{"compound": "Mo6PbS8", "space_group": "R-3", "method": "MS2", "remark": "doubtful", "density of states within about 0.4 eV of the Fermi level [states/eV per atom]": 0.467}
{"compound": "trigonal Ge6Si5C", "space_group": "#156", "system": "under 10 GPa", "method": "PBEsol", "density of states within about 0.4 eV of the Fermi level [states/eV per atom]": 0.110}
{"compound": "LaOs4Sb12", "space_group": "Im-3", "system": "at 4 GPa", "method": "r2SCAN", "remark": "doubtful", "density of states within about 0.4 eV of the Fermi level [states/eV per atom]": 0.308}
{"compound": "hexagonal CuO (copper(II) oxide)", "space_group": "#186", "method": "PBE", "density of states within about 0.4 eV of the Fermi level [states/eV per atom]": 1.107, "spin polarisation near the Fermi level [%]": -9.35}
{"compound": "tetragonal AgAuCo2In8", "space_group": "#89", "method": "PBE", "remark": "doubtful", "density of states within about 0.4 eV of the Fermi level [states/eV per atom]": 0.666}
{"compound": "Hf3Ni2Si3", "space_group": "Cmcm", "system": "+1.6% biaxial strain in the (010) plane, other dimensions held", "method": "r2SCAN", "density of states within about 0.4 eV of the Fermi level [states/eV per atom]": 0.488, "energy relative to the unstrained cell [meV/atom]": 9.379, "mean in-plane stress, positive in tension [GPa]": 6.145}
{"compound": "tetragonal NbZrGe2O8", "space_group": "#119", "method": "r2SCAN+rVV10", "density of states within about 0.4 eV of the Fermi level [states/eV per atom]": 0.272}
{"compound": "orthorhombic ordered NaMnP0.25As0.75", "space_group": "#25", "method": "r2SCAN+rVV10", "density of states within about 0.4 eV of the Fermi level [states/eV per atom]": 0.549, "spin polarisation near the Fermi level [%]": -14.95, "largest spin moment on one atom [μB]": 2.516}
{"compound": "Mn4CdO8", "space_group": "C2/m", "method": "revPBE", "remark": "doubtful", "density of states within about 0.4 eV of the Fermi level [states/eV per atom]": 0.343, "spin polarisation near the Fermi level [%]": 37.99}
{"compound": "orthorhombic FeGe2 (iron digermanide)", "space_group": "#69", "system": "(110)-plane biaxial strain: +1%", "method": "PBEsol", "remark": "doubtful: the run may have ended in a false, metastable or unconverged electronic or spin state", "density of states within about 0.4 eV of the Fermi level [states/eV per atom]": 0.488, "largest spin moment on one atom [μB]": 1.290, "observed": "unstrained FeGe2 (I4/mcm): ordered moment 1.2 μB (for Fe)"}
{"compound": "hexagonal TaMo3S8", "space_group": "#187", "system": "(0001)-plane biaxial strain: -1.5%", "method": "optB88-vdW", "density of states within about 0.4 eV of the Fermi level [states/eV per atom]": 0.174}
{"compound": "TiNb3Si2C6", "space_group": "P3m1", "method": "PBE", "density of states within about 0.4 eV of the Fermi level [states/eV per atom]": 0.303}
{"compound": "CrPtO2", "space_group": "C2/m", "system": "+2% biaxial strain in the (010) plane", "method": "PBE", "remark": "doubtful: the average over energy may be far from the value at the Fermi level itself, and can even change the other way", "density of states within about 0.4 eV of the Fermi level [states/eV per atom]": 0.206}
{"compound": "orthorhombic TiHf2NbO8", "space_group": "#47", "system": "(100)-plane biaxial strain: -2.4%", "method": "SCAN", "remark": "doubtful", "density of states within about 0.4 eV of the Fermi level [states/eV per atom]": 0.266, "spin polarisation near the Fermi level [%]": 41.27}
{"compound": "Sr2Hf2Pb2Bi", "space_group": "Cc", "method": "PBE", "density of states within about 0.4 eV of the Fermi level [states/eV per atom]": 0.732}
{"compound": "monoclinic VW4Ge3Si7", "space_group": "#8", "system": "(100) plane strained biaxially by -3.6%, remaining dimensions unchanged", "method": "PBEsol", "density of states within about 0.4 eV of the Fermi level [states/eV per atom]": 0.225, "energy relative to the unstrained cell [meV/atom]": 68.42, "mean in-plane stress, positive in tension [GPa]": -24.40}
{"compound": "hexagonal TiMo2ReTe8", "space_group": "#187", "system": "under 4 GPa", "method": "optB88-vdW", "density of states within about 0.4 eV of the Fermi level [states/eV per atom]": 0.458}
{"compound": "tetragonal FeCu3Co4Mn4Ni4", "space_group": "#107", "system": "under 2.5 GPa", "method": "PBE", "density of states within about 0.4 eV of the Fermi level [states/eV per atom]": 0.933, "spin polarisation near the Fermi level [%]": 6.85, "largest spin moment on one atom [μB]": 2.793}
{"compound": "monoclinic HfTi2C3", "space_group": "#12", "system": "[100] axis strained uniaxially by -2%", "method": "PBE", "remark": "doubtful: the k-mesh, or the interpolation on it, may be too coarse", "density of states within about 0.4 eV of the Fermi level [states/eV per atom]": 0.160}
{"compound": "orthorhombic TaWMo2Si8", "space_group": "#35", "system": "under 1.5 GPa", "method": "PBE+rVV10L", "density of states within about 0.4 eV of the Fermi level [states/eV per atom]": 0.239}
{"compound": "monoclinic Ti5SnN6", "space_group": "#12", "system": "(001)-plane biaxial strain: +4.5%", "method": "PBE", "density of states within about 0.4 eV of the Fermi level [states/eV per atom]": 0.553, "energy relative to the unstrained cell [meV/atom]": 54.89, "mean in-plane stress, positive in tension [GPa]": 17.42}
{"compound": "trigonal Ti3Mo3Al2C4", "space_group": "#164", "system": "under 8 GPa", "method": "r2SCAN", "remark": "doubtful: the average over energy may be far from the value at the Fermi level itself, and can even change the other way", "density of states within about 0.4 eV of the Fermi level [states/eV per atom]": 0.413}
{"compound": "δ3-molybdenum mononitride", "system": "(0001)-plane biaxial strain: +1.5%", "method": "LDA", "density of states within about 0.4 eV of the Fermi level [states/eV per atom]": 0.384, "energy relative to the unstrained cell [meV/atom]": 8.750, "mean in-plane stress, positive in tension [GPa]": 9.337}
{"compound": "orthorhombic FePt3Pd2", "space_group": "#47", "system": "at the lattice parameters of FePt3Ni2", "method": "PBE", "remark": "doubtful: the average over energy may be far from the value at the Fermi level itself, and can even change the other way", "density of states within about 0.4 eV of the Fermi level [states/eV per atom]": 1.103, "spin polarisation near the Fermi level [%]": -8.41}